{"compound": "ordered Ta2CSi0.5Ge0.5", "space_group": "P-6m2, hexagonal", "system": "neutral Ge-on-Si antisite defect (GeSi), 32-atom cell", "method": "r2SCAN+SOC", "density of states within about 0.4 eV of the Fermi level [states/eV per atom]": 0.308}
{"compound": "magnesium telluride", "space_group": "F-43m, cubic", "system": "As substituting for Te (AsTe), 1 in 16", "method": "r2SCAN+D4", "substitution energy [eV]": 2.34}
{"compound": "Co2DySi2", "space_group": "I4/mmm, tetragonal", "method": "PBEsol", "volume [Å³ per atom]": 14.1, "experiment": "volume 15.10 Å³/atom (diffraction)"}
{"compound": "CuKS", "space_group": "P63/mmc, hexagonal", "system": "neutral K monovacancy (VK), 24-atom cell", "method": "r2SCAN", "mean outward shift of the defect site's first shell of neighbours [Å]": -0.003, "largest shift of a host atom [Å]": 0.045}
{"compound": "Br4Cs2F2Ir", "space_group": "C2/m, monoclinic", "method": "HISS", "calculated gap between filled and empty levels [eV]": 2.664, "largest spin moment on one atom [μB]": 0.638}
{"compound": "HfSb2ScTi2", "space_group": "I4mm, tetragonal", "system": "Ta substituting for Ti (TaTi), 1 in 10", "method": "SevenNet-l3i5 (machine-learned potential)", "substitution energy [eV]": 0.68}
{"compound": "Fe4TaZn", "space_group": "F-43m, cubic", "system": "Mo substituting for Ta (MoTa), 1 in 4", "method": "PBEsol", "remark": "doubtful", "density of states within about 0.4 eV of the Fermi level [states/eV per atom]": 0.868, "spin polarisation near the Fermi level [%]": -10.97, "net spin moment of the cell [μB]": 22.53, "largest spin moment on one atom [μB]": 1.561}
{"compound": "Ni7Pt3", "space_group": "C2/m, monoclinic", "method": "r2SCAN", "formation energy [eV per atom]": -0.09, "experiment": "Pt0.3Ni0.7 (alloy, Fm-3m): formation enthalpy -7.811 kJ/mol (298 K, solid solution, from solid Pt and Ni)"}
{"compound": "Mg4La2PtAg", "space_group": "Amm2", "method": "HISS", "density of states within about 0.2 eV of the Fermi level [states/eV per atom]": 0.413}
{"compound": "InS6Ti3", "space_group": "P-3m1, trigonal", "system": "neutral S self-interstitial (S_i), 30-atom cell", "method": "r2SCAN+rVV10", "largest shift of a host atom [Å]": 2.329}
{"compound": "AsIn2Pd3", "space_group": "Cmc21, orthorhombic", "method": "r2SCAN", "density of states within about 0.4 eV of the Fermi level [states/eV per atom]": 0.414}
{"compound": "Ba3Cu2O5", "system": "(010)-oriented film, about 8 Å thick (on the ordered crystal's own axes), with Ca for the outermost Ba", "method": "HSE06", "ionization potential [eV]": 4.09}